First-principles data

According to DFT-PBE, tetragonal Ti2AgCu in P4mm, tetragonal has a near-Fermi-level density of states (DOS, window half-width ≈ 0.2 eV) of 0.580 states/eV per atom and a mean Fermi velocity ⟨vF⟩ of 3.845 10⁵ m/s. According to MACE-MPA-0 (machine-learned potential), the cubic LuIn3(111) surface in Pm-3m, cubic (5.2-Å-thick slab) has a surface energy of 0.64 J/m^2. At the DFT-PBEsol level, substitutional W on the Nb site in rhombohedral ordered LiTa0.5Nb0.5O3 in R3, rhombohedral (1 of 4 replaced) shows a length of lattice vector a of 5.144 angstrom, a lattice constant c of 13.76 angstrom, a mean dopant–neighbour distance over the 6 closest atoms of 1.944 angstrom and a ΔV/V (per-atom volumes) of -0.045 %. According to vdW-DF2, a 2D sheet of rhombohedral GeSb2Te4 in R3m, rhombohedral (1 ML) (remark: doubtful) has an ionisation energy of 5.32 eV. According to DFT-PBEsol, tetragonal Ba2TaSnO6 in P4/mmm, tetragonal (remark: doubtful) has a near-Fermi-level density of states (DOS, window half-width ≈ 0.4 eV) of 0.130 states/eV per atom. At the hybrid DFT (HSE06) level, trigonal In3Ga2AlP6 in P3m1, trigonal shows a theoretical maximum gap around the Fermi energy of 1.629 eV and a theoretical ε(lowest unoccupied) − ε(highest occupied) of 1.629 eV. According to optB88-vdW, AlB2-type TaB2 in P6/mmm has a near-Fermi-level density of states (DOS, window half-width ≈ 0.4 eV) of 0.314 states/eV per atom. According to MACE-MPA-0 (machine-learned potential), MoP4 in C2/c has a ΔEf of -0.33 eV atom⁻¹. According to DFT-PBEsol, the wurtzite CdS(10-10) surface in P6_3mc, hexagonal (10.7-Å-thick slab) has an electron affinity χ of 4.50 eV. Measurements on CdS (P63mc) find an electron affinity of 4.8 eV (single crystal, photoemission). According to r2SCAN+D3(BJ), a 2D sheet of rhombohedral ordered In0.5Ga0.5Se in R3m, rhombohedral (4L) (remark: doubtful) has an electron affinity χ of 4.08 eV. At the LDA (VWN) level, cubic SrF2 in Fm-3m shows a harmonic mean of the directional hole effective masses of 2.128 m0. At the DFT-PBEsol level, trigonal LiCaAlF6 in P312, trigonal shows a theoretical lowest direct bandgap of 7.883 eV. Experimentally, LiCaAlF6 (P-31c) has an optical gap of 10.7 eV (optical absorption edge). At the DFT-PBEsol level, substitutional Si on the Al site in rhombohedral YInScAlO6 in R3, rhombohedral (1 of 4 replaced) shows an energy of substitution of 2.22 eV. According to HSE06@PBE, trigonal Te has a theoretical band-gap energy of 0.57 eV. When it is measured, the band gap is 0.32 eV. According to DFT-PBEsol, monoclinic ordered GaP0.2As0.4Sb0.4 in Cm, monoclinic has a theoretical ε(lowest unoccupied) − ε(highest occupied) of 0.000 eV. According to MACE-MPA-0+D3(BJ) (machine-learned potential), a neutral As-on-Al antisite (site 2 of 2) in Al2BAs3 in P3m1 (24-atom cell, from the pure elements) has a ΔEf of 1.45 eV. At the DFT-PBEsol level, the tetragonal Ti2CN(110) surface in P4/mmm, tetragonal (4.2-Å-thick slab) shows an E_vac − EF of 3.20 eV. According to DFT-PBEsol, monoclinic ordered In0.5Ga0.5As0.75Sb0.25 in Cm, monoclinic has an atomic volume of 26.9 Å³ per atom. According to DFT (LDA), Mo3WS5Se3 in P3m1 has a theoretical maximum gap around the Fermi energy of 0.517 eV and a theoretical ε(lowest unoccupied) − ε(highest occupied) of 0.517 eV. According to PBE+D3, rhombohedral ordered In0.5Ga0.5Se0.5Te0.5 in R3m, rhombohedral has a bulk modulus B of 25 GPa. At the DFT-PBEsol level, a neutral vacancy on the O sublattice (site 2 of 4) in tetragonal Li3Ti8O16 in P-4m2, tetragonal (27-atom host supercell) shows a near-Fermi-level density of states (DOS, window half-width ≈ 0.4 eV) of 0.388 states/eV per atom. At the DFT (r2SCAN) level, spinel MgSc2S4 shows a ΔEf of -2.07 eV atom⁻¹. According to DFT (LDA), YScAl2N4 in I-4m2 has a harmonic mean of the directional hole effective masses of 0.443 m0 and a max. Γ phonon freq. (computed cell) of 687.6 cm-1. At the DFT-PBEsol level, rhombohedral ordered Ge0.25Sn0.625Si0.125 in R3m, rhombohedral shows a ΔEf of 0.07 eV atom⁻¹. At the DFT-PBE level, the (11-20) surface of In2AlAsSb2 in P3m1 (9.0 Å film) shows an ionisation energy of 4.79 eV. According to DFT-PBEsol, monoclinic ordered InP0.6As0.4 in Cm, monoclinic has a ΔEf of -0.20 eV atom⁻¹. According to DFT-PBEsol, a neutral vacancy on the Cu sublattice in trigonal ScCuS2 in P3m1, trigonal (36-atom supercell, referenced to the pure elements) (remark: doubtful: it includes the strain energy of another functional's geometry) has a ΔEf of 0.56 eV. According to DFT-PBE, a neutral C-on-Si antisite (next to 4 Ge) in Si2CGe in P3m1 (32-atom cell) has an average outward breathing displacement of the defect's nearest neighbours of -0.251 angstrom and a largest displacement of a host atom of 0.345 angstrom. According to DFT-PBEsol, monoclinic ordered HfGe0.5Si1.5N4 in Cm, monoclinic has a theoretical band-gap energy of 1.88 eV. According to DFT (LDA), a 2D sheet of hexagonal MoSSe in P6_3mc, hexagonal (1 ML) (remark: doubtful) has a harmonic mean of the directional hole effective masses of 0.643 m0. According to DFT-PBE, orthorhombic SnHf3O8 in Immm, orthorhombic has a harmonic mean of the directional hole effective masses of 1.989 m0. According to DFT-PBE, the (010) surface of RuGeO4 in Cmmm (12.7 Å film) has an E_vac − EF of 6.28 eV.